Mg2Si2PSbAs2 (#5), +3% (001) biaxial strain
functional: DD-RSH-CAM
theoretical band gap E_g: 1.6 eV

ZrPtSe2Te2 (#156), uniaxially strained by +1.5% along [11-20]
functional: rVV10
atomic volume: 27 A^3/atom

CdBe3S3Se (#25), uniaxially strained by +3% along [100], zero transverse strain
functional: GGA-PBEsol
remark: without LO-TO splitting
top zone-centre optical mode: 591 cm^-1

silver aluminum telluride (AgAlTe2) (#156)
functional: HSE
atomic volume: 27 A^3/atom
measured: AgAlTe2 (I-42d): volume 29.31 Å³/atom (diffraction)

Sr2SeH2 (P-3m1)
functional: MACE-MPA-0 (machine-learned potential)
remark: without LO-TO splitting
top zone-centre optical mode: 869 cm^-1

zirconium trisulfide (ZrS3) (#11), uniaxially strained by +2.25% along [100]
functional: LC-ωPBE
theoretical minimum direct band gap: 6.893 eV
measured: unstrained ZrS3 (ZrSe3 type, P21/m): smallest direct gap 2.57 eV (single crystal, E perpendicular to b, optical absorption)

CsAgBr2 (#129)
functional: r²SCAN
frequency of the lowest Γ-point optical mode (negative values denote imaginary frequencies): 24.39 cm^-1
mean high-frequency relative permittivity: 3.264
orientationally averaged refractive index in the long-wavelength limit: 1.806
refractive index difference n_e − n_o: -0.051

Ba2HgO3 (#166)
functional: r²SCAN
remark: doubtful: two programs disagree under PBEsol
effective mass of electrons: 0.83 mₑ